Within r²SCAN+U, Ni3MnO4 in Pm-3m is found to have a formation energy of -1.38 eV per atom.
AuIn3P2Te2 in P-4m2 was studied in r²SCAN+rVV10, where its bulk modulus equals 57 GPa.
Mg7NiO8 in P4/mmm, #123 was studied in r²SCAN+U, where its shear modulus equals 132 GPa and its Young's modulus equals 315 GPa.
SrSiAs2 in I-42d, #122 was studied in HSE06+D3, where its volume equals 23.9 Å³ per atom.
Mg3Se2S in P-3m1 was studied in DD-r²SCANH with spin-orbit coupling, where its excess of the least direct gap over the band gap by DD-r2SCANH equals 0.98 eV.
Within DFT-r2SCAN, SrBiCuS3 in Pnma, #62 is found to have a formation energy of -1.06 eV per atom.
Within HSE06+D3, YSI in R3m, #160 is found to have a theoretical least direct gap of 4.27 eV, a theoretical band gap with spin-orbit coupling of 3.41 eV, a density of 4.48 g/cm³ and an energy above competing phases of 88 meV/atom. In the lab, YSI (hexagonal) shows a density of 4.03 g/cm³ (X-ray density).
Within DFT-r2SCAN, TiW2O6 in P42/mnm, #136 is found to have a volume of 10.9 Å³ per atom.
Within DFT-r2SCAN, VMo3O8 in P1, #1 is found to have a magnetic moment of 0.00 μB per atom.
TiHgGa2 in P4/mmm was studied in DFT-r2SCAN, where its magnetic moment equals 0.00 μB per atom.
r-BN in R3m was studied in r²SCAN+D4, where its formation energy equals -1.40 eV per atom. In experiments on BN (R3m), the formation enthalpy is -247.6 kJ/mol (r-BN (rhombohedral), 298 K, derived from measured w-BN to r-BN transformation enthalpy, transformation enthalpy calorimetry).
Ca12Mg6Sb4As2S9(001) surface in C2/m, #12 was studied in r²SCAN+rVV10, where its surface energy equals 0.71 J/m².
Within DFT-r2SCAN, K2PbZnO4 in P2/c, #13 is found to have a magnetic moment of 0.00 μB per atom.
Within band alignment in G0W0 (on r²SCAN's bands), RbLi2Sc3O6(20-1) surface in P2/m, #10 (remark: a learned potential puts a cut that couldn't be used 0.32 J/m² lower) is found to have an ionisation energy by G0W0 at the most stable face of 6.05 eV and an electron affinity by G0W0 of -0.02 eV.
A neutral vacancy on the O sublattice in GaZrAsO6 in P312, #149 was studied in DFT-HSE06, where its change of the net moment by a vacancy equals 0.00 μB.
Within r²SCAN+U, Y8BiMn7O24 in P-1, #2 is found to have a volume of 11.8 Å³ per atom.
Within DFT-r2SCAN, NiIr3Si4 in P21/m is found to have a bulk modulus of 212 GPa.
Within r²SCAN+rVV10, Ra6AgS5 in Cmcm, #63 is found to have a shear modulus of 19 GPa and a Young's modulus of 49 GPa.
Nd2YMgO5Cl in P21/c, #14 was studied in r²SCAN+rVV10, where its density equals 5.88 g/cm³ and its energy above competing phases equals 69 meV/atom.
MgCuAs in F-43m, #216 was studied in DFT-r2SCAN, where its volume equals 16.9 Å³ per atom. As measured, MgCuAs (P4/nmm) has a volume of 16.31 Å³/atom (diffraction).
Within evGW0, In3GaN4 in I-42m is found to have a theoretical band gap of 0.74 eV.
LiB6C in Amm2, #38 was studied in HISS, where its theoretical band gap by HISS equals 2.33 eV and its theoretical excess of the least direct gap over the band gap by HISS equals 0.49 eV.
Within r²SCAN+rVV10, Bi2CdZnO4BrCl in Pm, #6 is found to have a density of 6.96 g/cm³, an energy above competing phases of 52 meV/atom and a cohesive energy of 3.62 eV/atom.
CaRhO3 in Pnma, #62 was studied in DFT-r2SCAN (remark: the magnetic order is undecided), where its largest atomic moment equals 0.55 μB, its magnetisation equals 0.00 T, its size of the spin polarisation at Fermi level equals 0.00 % and its lead of parallel spins over the best other order equals 0.0 meV per magnetic atom.
Within DFT-r2SCAN, LiMo2Ga3 in P4132, #213 is found to have a theoretical band gap of 0.00 eV.
Within DFT-r2SCAN, Zr4NbC5 in I4/mmm, #139 is found to have a shear modulus of 185 GPa and a Young's modulus of 444 GPa.
Within r²SCAN+rVV10, CdGaPS in R3m, #160 is found to have a formation energy of -0.61 eV per atom.
K2NiTe2 in Immm was studied in DFT-HSE06, where its theoretical least direct gap equals 2.24 eV and its theoretical band gap with spin-orbit coupling equals 1.15 eV.
Within r²SCANh, Be8Ge8BiP15 in P1, #1 is found to have a volume of 17.9 Å³ per atom.
Mo3Se4 in R-3, #148 was studied in DFT-r2SCAN, where its formation energy equals -0.61 eV per atom.
Within DFT-HSE06, BaNH in Pnna, #52 is found to have a formation energy of -0.55 eV per atom. In experiments on BaNH (Fm-3m), the formation enthalpy is -53.8 kcal/mol, or -0.778 eV/atom (298 K).
As replacing Se in PbSe2O5 in P21/c, #14 was studied in derived from HSE06, and from the study of a defect (r²SCAN+rVV10, against HSE06's band edges, with one trapped carrier's self-interaction removed), where its distance of the dopant's acceptor level from the nearer band edge equals 1.41 eV.